Calculated properties

crystal & space group & system & theory & remark & result & experimental value \\
\hline
KAgRbIrH₆ & F4̄3m, cubic & - & r²SCAN & - & formation energy -0.14 eV atom⁻¹ & - \\
As₂S₂Se & R3̄m, rhombohedral & at the lattice parameters of Sb₂S₂Se & rVV10 & without LO-TO splitting & highest optical phonon frequency at Γ 238 cm-1 & - \\
SrCuIn₂Ge & I4mm, tetragonal & - & PET-MAD-S 1.6 (machine-learned potential) & - & lowest zone-center optical phonon frequency (negative if imaginary) 82.60 cm-1 & - \\
ordered Ga₀.₂₅Al₀.₇₅Sb & R3m, rhombohedral & - & r²SCAN & - & calculated lowest direct bandgap 0.950 eV & - \\
NiPt₅Fe₂ & I4/mmm, tetragonal & - & PBEsol+DMFT & - & largest screened d-shell local moment in the paramagnetic phase 2.865 μB; largest instantaneous d-shell moment m_inst 3.015 μB & - \\
Ni₂Fe₃ & Immm, orthorhombic & - & PBEsol & - & formation energy 0.01 eV atom⁻¹ & - \\
L12-ordered Pt₃Cu & - & - & EAM (force field) & - & max. Γ phonon freq. (computed cell) 203.2 cm-1 & - \\
Mg₂Y₆Ga₃Si & I4mm, tetragonal & biaxially strained by -2.4% in the (001) plane, cell otherwise fixed & HISS & - & density of states within about 0.4 eV of the Fermi energy 0.431 states/eV per atom; E(ε) − E(0) 12.58 meV/atom; ⟨σ_∥⟩ (tension positive) -3.672 GPa & - \\
ordered BeSn₀.₅Si₀.₅P₂ & I4̄, tetragonal & +1% isotropic strain within the (001) plane & r²SCAN & - & lowest zone-center optical phonon frequency (negative if imaginary) 140.5 cm-1; mean high-frequency relative permittivity 9.320; n_∞ (orientational average) 3.053 & - \\
HfZrRuN3 & P3m1 & - & r²SCAN & - & formation energy -1.19 eV atom⁻¹ & - \\
ordered In₀.₅Al₂.₅As₂Bi & P3m1, trigonal & - & r²SCAN & - & density of states within about 0.4 eV of the Fermi energy 0.134 states/eV per atom & - \\
MgGePN & I212121 & - & PBEsol & - & m_e* 0.12 mₑ & - \\
SrPbF₆ & R3̄, rhombohedral & - & WC & - & calculated bandgap energy 4.00 eV & - \\
Mg2PbS3 & P-3m1 & +2% biaxial strain in the (0001) plane & rMGGAC & - & calculated bandgap energy 1.88 eV & - \\
InWN₃ & R3c, rhombohedral & at the lattice parameters of YWN₃ & r²SCAN & - & lowest zone-center optical phonon frequency (negative if imaginary) 117.9 cm-1; mean high-frequency relative permittivity 10.81; n_∞ (orientational average) 3.288; extraordinary minus ordinary refractive index -0.706 & - \\
LaIBr₂ & Cmc2₁, orthorhombic & uniaxial [100] strain of +2% & HSE06+D3(BJ) & without LO-TO splitting & highest optical phonon frequency at Γ 163 cm-1 & - \\
cinnabar-type HgSe & P3₂21, trigonal & biaxially strained by +3% in the (112̄0) plane, cell otherwise fixed & r2SCAN+D3(BJ) & without LO-TO splitting & highest optical phonon frequency at Γ 227 cm-1 & unstrained HgSe (F-43m): highest zone-centre phonon 132 cm⁻¹ (far-infrared reflectivity) \\
BaRu2Sn2 & I4/mmm & - & PBEsol+DMFT & - & largest screened d-shell local moment in the paramagnetic phase 0.098 μB; largest instantaneous d-shell moment m_inst 1.453 μB; mass enhancement m*/m 1.165 & - \\
Ca4Ga2Al & R-3m & - & SevenNet-0 (machine-learned potential) & - & cell volume per atom 28.8 Å³ per atom & - \\
K2NaH2F & Cm & +2.4% biaxial strain in the (001) plane & DD-RSH-CAM & - & calculated lowest direct bandgap 6.635 eV & - \\
BaMgSeS & Pmm2, orthorhombic & - & r2SCAN+SOC & - & ΔH_mix relative to BaMgS₂ (Pmmn) and BaMgSe₂ (Pmmn) 15.45 meV/atom & - \\
Ta₄WCr & P4/mmm, tetragonal & - & HSE12 & - & density of states within about 0.4 eV of the Fermi energy 0.750 states/eV per atom & - \\
LaScO₃ & P6̄m2, hexagonal & - & r²SCAN & - & direction-averaged hole mass m_h (harmonic mean) 1.553 mₑ & - \\
chalcopyrite InGaP2 & I-42d & - & r²SCAN & - & formation energy -0.44 eV atom⁻¹ & - \\